How well do first-principles methods describe K2ZnSn2Se6 (P4/ncc)?

Volume. Calculations give 29.43 Å³/atom with PBEsol, 29.64 Å³/atom with HSEsol, 29.56 Å³/atom with r2SCAN+D3, 31.12 Å³/atom with AM05, 30.59 Å³/atom with r2SCAN0, 27.53 Å³/atom with LDA, 32.32 Å³/atom with PBE, 30.22 Å³/atom with optB88-vdW, 31.55 Å³/atom with PBE0, 31.69 Å³/atom with HSE06, 30.51 Å³/atom with rVV10, 30.76 Å³/atom with r2SCAN, 29.27 Å³/atom with PBE+D3 and 29.71 Å³/atom with optB86b-vdW. Experiment gives 29.55 Å³/atom (293 K, diffraction).

Lattice constant c. Calculations give 19.66 Å with optB86b-vdW, 19.48 Å with HSEsol, 19.46 Å with PBEsol, 19.88 Å with PBE, 19.75 Å with HSE06, 20.02 Å with BEEF-vdW, 19.22 Å with LDA, 19.7 Å with r2SCAN, 19.65 Å with vdW-DF3-opt2, 19.39 Å with HSE06+D3, 19.59 Å with AM05, 19.62 Å with r2SCAN+D4, 19.58 Å with r2SCAN+rVV10 and 19.73 Å with PBE0. In the lab it is 19.57 Å (293 K, diffraction).

Lattice constant a. Calculations give 8.361 Å with AM05, 8.123 Å with vdW-DF3-opt2, 8.155 Å with optB86b-vdW, 8.157 Å with PBEsol, 8.29 Å with r2SCAN, 8.278 Å with r2SCAN0, 8.165 Å with rev-vdW-DF2, 8.388 Å with PBE0, 8.402 Å with HSE06, 8.458 Å with PBE, 7.939 Å with LDA, 8.062 Å with revPBE+D3, 8.212 Å with rVV10 and 8.144 Å with r2SCAN+rVV10. In the lab it is 8.151 Å (293 K, diffraction).